SevenNet-0 (machine-learned potential) predicts that a neutral missing Tl atom (v(Tl)) in CdTl4OCl4 [I4/mmm] (30-atom supercell, elemental reference states) (remark: doubtful: it includes the strain energy of another functional's geometry) has a formation energy of 0.67 eV. DFT (LDA) gives the (100) surface of In2AlN3 [Cmc21] (5.1 Å film) an electron affinity (EA) of 4.68 eV. DFT (PBEsol) predicts that a (110) slab of zinc-blende ZnS (9.5 Å thick film) has a surface energy γ of 0.54 J/m2. PET-MAD-S 1.6 (machine-learned potential) predicts that a P atom occupying a C lattice site (P(C)) (next to 4 Si) in NbSi4C5 [Cm] (1 out of 25) has a substitutional energy of 1.10 eV. r2SCAN+D3(BJ) gives the neutral Nb self-interstitial (Nb(i)) in MoW2NbS8 [P-6m2] (36-atom host supercell) a maximum atomic displacement in the host lattice of 1.414 angstrom. r2SCANh gives Ga2PAs [P3m1] a theoretical electronic band gap of 1.62 eV. When Ga2PAs (alloy, F-43m) is measured, the band gap is 2.0 eV (300 K). GFN1-xTB (tight binding) predicts that Sc substituting for Ti in TiMoS2Se2 [P-6m2] (1 in 4) has a density of states within about 0.4 eV of the Fermi energy of 0.538 states/eV per atom. DFT (PBE) gives a (001) slab of zinc metaphosphate [C2/c] (7.1 Å thick film) a valence band maximum below the vacuum level of 6.82 eV. DFT (r2SCAN) gives a Ti atom occupying a Nb lattice site (Ti(Nb)) in NbTaVC3 [P3m1] (1 out of 4) (remark: doubtful: the cells may differ in a second way, such as a distortion that only some of them made, so their differences needn't come from the stated change) a substitutional energy of -1.07 eV. HSE06@PBE predicts that a (11-20) film of GaP (about 8 Å thick) has a theoretical direct band gap of 2.649 eV. DFT (LDA) gives the (11-20) surface of R8 Si [R-3] (11.7 Å film, hydrogen-capped) an electron affinity (EA) of 4.00 eV. DFT (PBEsol) gives the (10-10) surface of Ti2CN [R-3m] (3.5 Å film) a mean nearest-neighbour (NN) spacing of 1.981 angstrom, a z_max − z_min of the slab's atomic positions of 2.132 angstrom and a minimum atomic pair distance r_min of 1.950 angstrom.